First-principles data

Q: What does r²SCAN give for orthorhombic Hf4SiN2 in Cmcm, orthorhombic?
A: The lattice constant a is 3.368 Å, the lattice constant b is 10.81 Å and the lattice constant c is 11.28 Å.

Task: estimate the HSE result for Br on the I site in monoclinic SrH4O2I2 in C2/m, monoclinic (sublattice concentration 1/6).
Answer: lattice constant a 10.70 Å, lattice constant b 9.847 Å, lattice constant c 4.797 Å, mean distance from the doped site to its 2 nearest neighbours 2.532 Å and change in volume per atom -2.649 %

Q: What does r²SCAN give for trigonal Pt2Al3 in P-3m1, trigonal?
A: The lattice constant a is 4.207 Å and the lattice constant c is 5.199 Å.
In experiments on Pt2Al3 (P-3m1), a = 4.207, c = 5.173 Å (Ni2Al3 type, powder XRD with LaB6 standard).

Q: What does r²SCAN give for trigonal W2Mo5CrN8 in P3m1, trigonal?
A: The lattice constant a is 2.824 Å and the lattice constant c is 22.66 Å.

Task: estimate the r²SCAN result for Mo4C3 in R3m.
Answer: lattice constant a 3.014 Å and lattice constant c 29.92 Å

Q: What does GGA-PBEsol give for Li on the Cu site in thiospinel copper thiochromite (sublattice concentration 1/4)?
A: The lattice constant a is 9.720 Å, the mean distance from the doped site to its 4 nearest neighbours is 2.290 Å and the change in volume per atom is 1.075 %.

Q: What does r²SCAN give for monoclinic AgCu4Zn8 in C2/m, monoclinic?
A: The lattice constant a is 9.823 Å, the lattice constant b is 8.491 Å and the lattice constant c is 4.942 Å.

Q: What does r²SCAN give for Mg2LaInSi in I4mm?
A: The lattice constant a is 4.443 Å, the lattice constant c is 12.13 Å, the density is 4.583 g/cm³, the mean distance to the nearest neighbour is 2.823 Å and the shortest distance between two atoms is 2.625 Å.